DFT results

According to HSE06, MgAg$_{2}$SnSe$_{4}$ [No. 121] (+1% equibiaxial strain in (100)) has a lattice constant c of 12.60 Å, a density of 5.042 g/cm³, a mean distance to the nearest neighbour of 2.590 Å, a shortest distance from Mg to its first shell of neighbours of 2.611 Å, a longest distance from Mg to its first shell of neighbours of 2.611 Å and a strain normal to the (100) plane of -1.462 %.

According to PBEsol, CGe$_{4}$Si [No. 156] has a calculated band gap of 0.0 eV.

At the PET-MAD-S 1.6 (machine-learned potential) level, CaLa$_{2}$SnN [No. 123] shows an energy of formation of -1.2 eV per atom.

According to HISS, L12 Ni$_{3}$Sn (uniaxially strained by +0.8% along [001]) has a calculated band gap of 0.0 eV. Experimentally, unstrained Ni3Sn (P63/mmc) has a band gap of 0 eV (metallic, no gap).

According to LDA, TiMo2TaSi4 [Pmm2] (remark: doubtful: it includes the strain energy of another functional's geometry) has an energy of formation of -0.4 eV per atom.

At the PBEsol level, Cu6MgAl [Fm-3m] (on the lattice of Pt6MgAl) shows a lowest optical phonon at the zone centre (negative if imaginary) of 59.41 cm⁻¹.

According to PBEsol, TiNbVW [No. 216] (+0.75% equibiaxial strain in (001)) has a density of states within about 0.2 eV of the Fermi level of 1.642 states/eV per atom, a mean Fermi velocity of 3.875 10⁵ m/s, an energy relative to the unstrained cell of 1.337 meV/atom and a mean in-plane stress, positive in tension of 1.857 GPa.

According to LDA, TiRuCoGa [F-43m] (remark: without LO-TO splitting) has a top optical phonon of 267 cm⁻¹.

According to PBEsol, chalcopyrite silver aluminum ditelluride (uniaxially strained by -0.8% along [110]) has a volume of 30 Å³ per atom. In experiments on unstrained AgAlTe2 (I-42d), the volume is 29.31 Å³/atom (diffraction).

According to rVV10, Hf3SSe2Te3 [P3m1] has a density of states within about 0.2 eV of the Fermi level of 0.220 states/eV per atom, a shear modulus (Hill average) of 20.35 GPa, a Young's modulus (Hill average) of 50.47 GPa, an elastic constant C11 of 90.34 GPa, an elastic constant C12 of 19.26 GPa and an elastic constant C13 of 12.96 GPa.

According to LDA, Tl$_{2}$Ga$_{2}$S$_{3}$Te [No. 156] (1 GPa) has a lowest optical phonon at the zone centre (negative if imaginary) of 18.63 cm⁻¹.

According to r2SCAN, MoAu5 [Cmmm] (remark: not the ground state) has a net moment of 0.5 μB per atom.

At the LDA level, MgAu$_{5}$ [No. 189] shows a density of states within about 0.2 eV of the Fermi level of 0.270 states/eV per atom.

According to PBEsol, MgZrPdGa [No. 216] has a calculated band gap of 0.0 eV.

At the HSE06 level, zinc-blende tin monocarbide [No. 216] (remark: doubtful: it includes the strain energy of another functional's geometry) shows an energy of mixing from C and Sn in the Fd-3m structure of 772.0 meV/atom.

At the PET-OMAD-S (machine-learned potential) level, TiTaSi [I4/mmm] shows a highest zone-centre vibration of the computed cell of 379.2 cm⁻¹.